formula & symmetry & system & functional & remark & result & measured \\
\hline
Mo$_{2}$Sm$_{2}$C$_{3}$(110) & #12 & 9.8 Å thick & DFT (PBEsol) & - & surface energy γ 1.9 J m⁻² & - \\
Cu2AsO4 & I41/amd & Si substituting for As, 1 in 4 & r2SCAN meta-GGA & - & lattice parameter a 5.561 Å; c-axis length 10.11 Å; average nearest-neighbor distance at the 4-coordinate dopant site 1.645 Å; volume change per atom -1.734 % & - \\
V3C2 & Cmcm & (010) surface, 4.6 Å film & DFT (PBEsol) & - & E$_{vac}$ − E$_{F}$ 4.7 eV & - \\
SnCa$_{2}$Ba$_{4}$GeTe$_{8}$ & #12 & - & PBE0-1/3 & - & computed band gap E$_{g}$ 3.1 eV & - \\
Pt12PdIn3 & P4/mmm & Cd substituting for In (site 1 of 2), 1 in 6 & DFT (PBEsol) & - & electronic DOS in a window of about ±0.4 eV centered on the Fermi energy 0.847 states/eV per atom & - \\
Au$_{4}$Si(110) & #20 & 14.0 Å thick & r²SCAN+SOC & - & E$_{vac}$ − E$_{F}$ 5.0 eV & - \\
Ti2Fe2Rh2GaAl & P-4m2 & neutral Ti-on-Fe antisite, 32-atom cell & r2SCAN meta-GGA & doubtful & mean radial displacement of the defect's first coordination shell (positive outward) 0.072 Å; maximum atomic displacement in the host lattice 0.085 Å & - \\
Cu$_{3}$AsS$_{4}$ & #121 & germanium-for-copper substitution (Ge$_\text{Cu}$) (site 1 of 2), 1 in every 12 substituted & MACE-MPA-0 (machine-learned potential) & - & substitution energy E$_{sub}$ 0.5 eV & - \\
SnCdNa$_{2}$S$_{4}$(100) & #82 & 12.9 Å thick & r2SCAN meta-GGA & - & computed lowest direct bandgap 2.345 eV & - \\
antifluorite Mg$_{2}$Si & - & - & DFT (PBEsol) & - & formation energy per atom -0.2 eV atom⁻¹ & formation enthalpy -67 kJ/mol \\
In$_{2}$AuCa(010) & #63 & 10.8 Å thick & HSE06 hybrid DFT & - & computed band gap E$_{g}$ 0.0 eV & bulk In2AuCa (Cmcm): band gap 0 eV (metallic, no gap) \\
IrSr$_{4}$O$_{6}$ & #167 & lead-for-iridium substitution (Pb$_\text{Ir}$), 1 in every 4 substituted & r²SCAN+rVV10 & doubtful: it includes the strain energy of another functional's geometry & substitution energy E$_{sub}$ 0.1 eV & - \\
AgCdInSe3 & Cm & - & MACE-MPA-0+D3(BJ) (machine-learned potential) & - & compression modulus 46 GPa & - \\
HfVAu4 & P4/mmm & - & DFT (PBEsol) & - & electronic DOS in a window of about ±0.2 eV centered on the Fermi energy 0.806 states/eV per atom; spin polarization near E$_{F}$ 59.28 %; highest spin moment of any atom 1.754 μB & - \\
Bi$_{3}$In$_{2}$Au$_{6}$Sb & #6 & - & DFT (PBEsol) & - & formation energy per atom -0.1 eV atom⁻¹ & - \\
Sn$_{3}$IrCa(100) & #107 & 9.5 Å thick & WC & - & E$_{vac}$ − E$_{F}$ 4.0 eV & - \\
AuMg$_{2}$Ba & - & (001)-oriented film, thickness t ≈ 13 Å (ordered-cell indices), Li substitution at the outermost Mg sites & SG4 & - & E$_{vac}$ − E$_{F}$ 2.7 eV & - \\
Ag$_{2}$Ba$_{2}$S$_{2}$Se(001) & #12 & 5.9 Å thick & DFT (PBEsol) & - & E$_{vac}$ − E$_{CBM}$ 2.6 eV & - \\
Co$_{2}$Mo & #63 & - & DFT (PBEsol) & - & V/N 12 A^3/atom & - \\
Bi$_{2}$RbBr$_{7}$ & #2 & - & PET-MAD-S 1.6 (machine-learned potential) & - & formation energy per atom -1.2 eV atom⁻¹ & - \\
Cu2P & P4/nmm & (100) surface, 10.9 Å film & r2SCAN meta-GGA & - & electronic DOS in a window of about ±0.2 eV centered on the Fermi energy 0.346 states/eV per atom & - \\
NiTiSc(10$\bar{1}$0) & #189 & 3.6 Å thick & r2SCAN meta-GGA & doubtful & E$_{vac}$ − E$_{F}$ 2.9 eV & - \\
LiCaUF8 & I-4 & Mo substituting for U, 1 in 4 & HSE06 hybrid DFT & doubtful & computed width of the largest electronic gap close to E$_{F}$ 2.827 eV & - \\
CsRbLa2O4 & P-6m2 & neutral O vacancy (site 1 of 2), 32-atom cell & DFT-LDA & - & computed width of the largest electronic gap close to E$_{F}$ 2.469 eV; computed energy separation between the highest filled and lowest empty states 0.000 eV & - \\
MgBeSe2 & I-42d & (110) surface, 6.0 Å film & DFT-LDA & - & ionization energy 6.1 eV & - \\
GaCaI$_{3}$(110) & #12 & 12.9 Å thick & HSE06 hybrid DFT & - & ionization energy 6.4 eV & - \\
Sn$_{2}$CuPt$_{9}$ & #123 & zinc-for-platinum substitution (Zn$_\text{Pt}$) (site 4 of 4), 1 in every 18 substituted & PET-OMat-S (machine-learned potential) & - & substitution energy E$_{sub}$ -0.8 eV & - \\
InPd$_{14}$Mg & #123 & - & v2-sregTM & - & electronic DOS in a window of about ±0.4 eV centered on the Fermi energy 1.171 states/eV per atom & - \\
Hf$_{6}$CN$_{5}$ & #148 & phosphorus-for-nitrogen substitution (P$_\text{N}$) (site 1 of 3), 1 in every 20 substituted & r2SCAN meta-GGA & - & electronic DOS in a window of about ±0.4 eV centered on the Fermi energy 0.211 states/eV per atom & - \\
Zn$_{4}$BeS$_{5}$(100) & #119 & 5.6 Å thick & r2SCAN meta-GGA & - & computed lowest direct bandgap 3.125 eV & - \\
V4Cr5 & I4/mmm & (110) surface, 6.1 Å film & DFT (PBEsol) & - & E$_{vac}$ − E$_{F}$ 4.9 eV & - \\
NbTi$_{2}$HfN$_{4}$ & #65 & sulfur-for-nitrogen substitution (S$_\text{N}$) (next to 2 Hf, 2 Nb and 2 Ti), 1 in every 16 substituted & r2SCAN meta-GGA & - & electronic DOS in a window of about ±0.4 eV centered on the Fermi energy 0.362 states/eV per atom & - \\